| Formula | Space group | System | experiment | Theory | Remark | Volume [Å³/atom] |
|---|---|---|---|---|---|---|
| Co2CdO3 | P3m1 | - | - | PBE | not the ground state | 13.2 |
| HfSiO4 | P2/c | at a pressure of 8 GPa | HfSiO4 (I41/amd) at ambient pressure: volume = 10.73 Å³/atom (diffraction) | PBEsol | - | 10.6 |
| Pt2AgCu5 | Cmmm | +1.5% biaxial strain in the (010) plane | - | EAM (force field) | - | 12.8 |
| Zr8Si7Ge | C2/m | - | - | PBEsol | - | 17.8 |
| Ge3N4 | I-43d | ε_[110] = +1.2%, uniaxial | - | PBEsol | - | 11.4 |
| RhSbCo2O6 | R3 | - | - | PBE+U | - | 11.1 |
| VTiO4 | Cm | ε_[010] = +2%, uniaxial | - | MACE-MPA-0 (machine-learned potential) | - | 12.3 |
| LaAgOSe | P3m1 | - | - | SevenNet-l3i5+D3(BJ) (machine-learned potential) | - | 23.1 |